SnGe3Se4 (Pm), -2.4% uniaxial strain along [010] by rev-vdW-DF2 => theoretical energy band gap 0.5 eV
Janus SSeSn, +3.6% uniaxial deformation along [11-20] by PBE+D3 => theoretical energy band gap 0.6 eV [lab value: SSeSn (alloy, P-3m1): band gap 1.59 eV (nanostructure, diffuse reflectance)]